First-principles data

Compound, Symmetry, System, Method, Remark, Result, experiment
Zn2Li, #191, -, DFT-PBEsol, -, a 4.346 Å; length of lattice vector c 2.634 Å; crystal density 5.307 g/cm³; mean nearest-neighbour distance 2.551 Å, -
ZrHfS4, #164, +3% biaxial strain in the (0001) plane, PBE+D3(BJ), -, a 3.724 Å; length of lattice vector c 11.32 Å; crystal density 4.858 g/cm³; mean nearest-neighbour distance 2.569 Å; shortest Zr nearest-neighbour distance 2.576 Å; longest Zr bond length in the first coordination shell 2.576 Å, -
nickel monosilicide (NiSi), #59, -, DFT-PBE, doubtful, a 3.054 Å; b-axis lattice constant 3.248 Å, "a = 3.027 Å (powder XRD, on the paper's own axes)"
VW4N5, P-6m2, -2.25% biaxial strain in the (0001) plane, DFT-PBE, -, a 2.792 Å; length of lattice vector c 14.45 Å; crystal density 14.58 g/cm³; mean nearest-neighbour distance 2.148 Å; shortest N nearest-neighbour distance 2.092 Å; longest N bond length in the first coordination shell 2.225 Å, -
sodium niobate (NaNbO3), #33, -, DFT (LDA), -, a 5.438 Å; b-axis lattice constant 5.360 Å; crystal density 4.811 g/cm³, "NaNbO3 (lueshite, Pbcm): density 4.44 g/cm³"
ZrHf4N5, #87, -0.8% biaxial strain in the (001) plane, DFT-r2SCAN, -, a 7.099 Å; length of lattice vector c 4.544 Å; crystal density 12.69 g/cm³; mean nearest-neighbour distance 2.225 Å; shortest N nearest-neighbour distance 2.215 Å; longest N bond length in the first coordination shell 2.291 Å, -
PdPt3SiGe3, Pm, -, DFT-PBEsol, -, a 5.692 Å; b-axis lattice constant 3.643 Å; length of lattice vector c 6.095 Å; crystal density 12.32 g/cm³; mean nearest-neighbour distance 2.471 Å; interaxial angle β in the conventional cell 90.09 °, -
VTaN2, #174, +2% biaxial strain in the (0001) plane, DFT-PBE, -, a 5.192 Å; length of lattice vector c 5.639 Å; crystal density 9.836 g/cm³; mean nearest-neighbour distance 2.020 Å; shortest V nearest-neighbour distance 1.952 Å; longest V bond length in the first coordination shell 2.138 Å, -